crystal, symmetry, case, theory, result, lab value
wolfram, No. 229, -, DFT (LDA), volume per atom 15.4 Å^3/atom, volume 15.85 Å³/atom (diffraction)
Re2C, P63/mmc, -, revPBE, formation enthalpy -0.03 eV/atom, -
face-centered cubic elemental lead, -, -, BLYP, longitudinal wave velocity v_l 2.07 km s⁻¹; S-wave velocity V_S 0.902 km s⁻¹; Debye temp. 92.0 K, "longitudinal speed of sound 2.14 km/s (298 K, isotropic average from elastic moduli), transverse speed of sound 690 m/s (polycrystal, 293 K, isotropic, unbounded solid), Debye temperature 105 K (fcc)"
cubic strontium dichloride, -, on the r2SCAN+rVV10 structure, DFT (r2SCAN), ε_∞ 2.79, "electronic permittivity 2.7 (fluorite, 80 K)"
Cs2In2Te6O16, No. 2, on the r2SCAN structure, QSGW, calculated bandgap energy 6.34 eV, -
Cd2SnO4, Pbam, -, PBE+D3, calculated bandgap energy 0.50 eV, -
KBOC, No. 160, -, SCAN, volume per atom 12.8 Å^3/atom, "volume 12.99 Å³/atom (296 K, diffraction)"
wolframite indium orthotantalate, No. 13, -, HSEsol, elastic modulus C33 330 GPa; elastic modulus C44 82.7 GPa; elastic modulus C66 81.9 GPa, -